Simulation summary

## Ga₂NP (P3m1), at 1.5 GPa
LDA results
a-axis lattice constant: 3.461 Å
unit-cell parameter c: 17.26 Å
D_calc: 5.132 g/cm^3
mean distance to the closest neighbouring atom: 2.053 Å

## Gd2TiAlO6 (Fm-3m)
SevenNet-l3i5 (machine-learned potential) results
mean atomic volume: 11 Å³/atom

## MgZrBi₂ intermetallic (R3̄m), -0.5% uniaxial strain along [0001]
GGA-PBEsol results
a-axis lattice constant: 4.140 Å
unit-cell parameter c: 21.66 Å
D_calc: 8.267 g/cm^3
mean distance to the closest neighbouring atom: 2.992 Å
shortest Mg–neighbor distance in the first coordination shell: 3.002 Å
maximum first-shell bond length around magnesium: 3.002 Å

## KLaSn₂O₆ (potassium lanthanum tin oxide) (P4/mmm), +3% uniaxial strain along [001], other dimensions held
HSE06@PBE results
theoretical band gap E_g: 2.8 eV

## t-Se
GGA-PBEsol results
remark: doubtful: it relaxed to a cell whose proportions differ from the given one's by over 8%
isotropic shear modulus μ (Hill approximation): 22.50 GPa
Young's modulus E in the Hill approximation: 55.39 GPa
C11: 47.94 GPa
C12: 12.56 GPa
C13: 31.49 GPa
expt.: shear modulus = 6.46 GPa (gray), Young's modulus = 24 GPa, C11 = 18.6 GPa (trigonal, single crystal, 298 K), C12 = 6.6 GPa (single crystal), C13 = 26.2 GPa (hexagonal, single crystal, 300 K)

## ordered W₀.₅Mo₀.₅ (Cmmm), +1% biaxial strain in the (100) plane
EAM (force field) results
remark: without LO-TO splitting
top zone-centre optical mode: 260 cm-1

## ordered W₀.₇₅Mo₀.₂₅O₃ (I4mm), -0.8% uniaxial strain along [110]
r²SCAN results
electron effective mass: 0.27 m0

## BaMn2Sb2 (I4/mmm)
GGA-PBEsol results
mean atomic volume: 25 Å³/atom

## Al₂AsB₂N₃ (Cm)
GGA-PBEsol results
average distance from the As site to its first coordination shell: 2.049 Å

## Ti₂MoN₃ (titanium molybdenum nitride) (P3̄m1), at 10 GPa
optB86b-vdW results
average DOS within approximately ±0.2 eV of the Fermi level: 0.488 states/eV per atom

## K2PbCuCl6 (Fm-3m)
SevenNet-0 (machine-learned potential) results
wavenumber of the lowest-lying optical phonon at the Brillouin zone centre (negative if imaginary): -54.97 cm-1

## N₈Si₅Zr (I4̄)
GGA-PBE results
static relative permittivity: 13

## TiNbAlC (titanium niobium aluminum carbide) (P3̄m1), P-3m1 order with 17% unlike pairs
GGA-PBEsol results
mean atomic volume: 14 Å³/atom

## monoclinic AlGaO₃, -3% biaxial strain in the (001) plane
AM05 results
electron effective mass: 0.32 m0

## Ti₃Ta₃Al₂C₄ (titanium tantalum aluminum carbide) (P3m1)
r²SCAN results
mean atomic volume: 13 Å³/atom

## TiC (P63mc)
GFN1-xTB (tight binding) results
wavenumber of the lowest-lying optical phonon at the Brillouin zone centre (negative if imaginary): -37.02 cm-1